DFT results

Calculations on Cu3TaAs2I2 (Cmm2) with PBE (remark: without LO-TO splitting) yield a highest zone-center phonon frequency of 256 cm-1.
Calculations on Ba2TiSnO6 (P4/mmm) ((100) biaxial strain, ε = -1.6%) with HSE06 yield a calculated band gap of 3.31 eV.
With PBE, we obtain for ordered GdSe0.5S0.5 (R-3m) (remark: doubtful) a density of states within about 0.2 eV of the Fermi level of 0.699 states/eV per atom.
With HSE06@PBE, we obtain for Pb2BiTaO6 (Amm2) (-1% biaxial strain in the (001) plane) (remark: doubtful: the step to a band edge, which was taken from another method's bands, may not hold here) a calculated smallest direct gap of 2.641 eV.
Calculations on Mn3Co6Ga2Sn (P-3m1) (-2.4% axial strain in the [0001] direction) with PBEsol yield a lattice constant a of 4.066 Å, a lattice constant c of 9.705 Å, a density of 9.281 g/cm³, a mean distance to the nearest neighbour of 2.381 Å, a shortest distance from Mn to its first shell of neighbours of 2.350 Å and a longest distance from Mn to its first shell of neighbours of 2.888 Å.
With SevenNet-l3i5 (machine-learned potential), we obtain for In2Ga2As3Sb (R3m) (+0.75% uniaxial strain along [0001]) an energy relative to the unstrained cell of 0.332 meV/atom and a uniaxial stress, positive in tension of 0.509 GPa.
With PBEsol, we obtain for ordered In0.5Al0.5Sb (P-4m2) (at a pressure of 4 GPa) (remark: without LO-TO splitting) a highest zone-center phonon frequency of 330 cm-1.
Calculations on AlB2N3 (Cmc21) with GLLB-SC yield a calculated smallest direct gap of 7.209 eV.
Calculations on InBAlAs3 (Imm2) with PET-OMAD-S (machine-learned potential) yield a shear modulus (Hill average) of 36.35 GPa and a Young's modulus (Hill average) of 94.04 GPa.
Calculations on a free-standing 2D crystal of PdNb2S6 (strained +2.4% along both in-plane axes) with PBEsol yield a work function of 5.80 eV.
Calculations on YSc2Al3N6 (C2/m) (+2% biaxial strain in the (001) plane, other dimensions held) with LDA yield a calculated smallest direct gap of 1.733 eV.
With r²SCAN, we obtain for 2H-SiC (P63mc) (-0.5% uniaxial strain along [0001]) a volume of 10.3 Å³/atom. In experiments on unstrained SiC (P63mc), the volume is 10.34 Å³/atom (diffraction).
Calculations on ordered Ge0.75Si0.25 (P-6m2) (-2% axial strain in the [0001] direction) with GFN1-xTB (tight binding) yield a volume of 23.5 Å³/atom.
With PBEsol, we obtain for defect chalcopyrite mercury gallium sulfide (I-4) ((001) biaxial strain, ε = +1.5%) a volume of 22.5 Å³/atom. As measured, unstrained HgGa2S4 (I-4) has a volume of 22.21 Å³/atom (diffraction).
Calculations on Cu2ScGaO4 (P-31m) with PBE yield a volume of 12.2 Å³/atom.
With LDA, we obtain for Zr5C2P3 (R-3m) a volume of 15.4 Å³/atom.
Calculations on Mg4Sb2Se (P4/mmm) (at the lattice parameters of Mg4As2Se) with r²SCAN yield a density of states within about 0.2 eV of the Fermi level of 0.333 states/eV per atom.
Calculations on ScIn3O6 (R3) with HSEsol yield a calculated band gap of 3.36 eV.
With PBE, we obtain for TaZn2 (Fd-3m) a density of states at the Fermi level of 0.389 states/eV per atom.
Calculations on ordered Hf0.5Zr0.5O2 (Pc) with PBEsol+U yield a hole mass (harmonic mean over directions) of 1.753 m_e.
Calculations on vacancy-ordered double perovskite cesium titanium(IV) chloride (at a pressure of 6 GPa) with PET-OMat-S (machine-learned potential) yield a volume of 24.8 Å³/atom. In experiments on Cs2TiCl6 (Fm-3m) at ambient pressure, the volume is 29.64 Å³/atom (diffraction).
With PBEsol, we obtain for TiTaN2 (P-6m2) (at a pressure of 2 GPa) a density of states within about 0.2 eV of the Fermi level of 0.434 states/eV per atom and a mean Fermi velocity of 3.903 10⁵ m/s.
Calculations on KGeI2Br (P4/mmm) with PBEsol yield a density of 4.051 g/cm³, a mean distance to the nearest neighbour of 3.036 Å, a lattice constant a of 5.817 Å, a lattice constant c of 5.396 Å and a mean distance from the Ge site to its 6 nearest neighbours of 2.838 Å.
With LDA, we obtain for DyY (P-6m2) (+0.8% axial strain in the [0001] direction) a net magnetic moment of 2.32 μB/atom.